DFT results

Compound & Symmetry & Case & Functional & Remark & Result & measured \\
\hline
cubic perovskite barium lead oxide & - & - & SCAN & - & enthalpy of formation -1.92 eV atom⁻¹ & - \\
GeSc2S2Te2 & Imm2 & - & PET-OMat-S (machine-learned potential) & without LO-TO splitting & maximum zone-center phonon frequency (no LO-TO splitting) 288 cm-1 & - \\
FePd & P-6m2, No. 187 & - & PBE & - & net magnetic moment μ 1.57 μB per atom & FePd (alloy, Fm-3m): saturation moment per atom = 1.685 μB (magnetic induction) \\
Cu2NiAg & P4mm, No. 99 & - & SevenNet-l3i5 (machine-learned potential) & - & enthalpy of formation 0.13 eV atom⁻¹ & - \\
Fe6GaSn & P-6m2 & at 5 GPa & PBEsol & - & theoretical band gap 0.00 eV & - \\
InGaSTe & Pmn21 & -3% uniaxial strain along [100] & PBEsol & doubtful & me* 0.28 mₑ & - \\
Ti4C3N & R-3m, No. 166 & +0.75% (0001) biaxial strain & PBEsol & - & DOS within ~0.2 eV of EF 0.200 states/eV per atom; E(ε) − E(0) 2.121 meV/atom; direction-averaged in-plane stress σip (positive for tension) 4.533 GPa & - \\
InBN2 & P3m1, No. 156 & - & PW91 & - & V/N 10.9 Å3/atom & - \\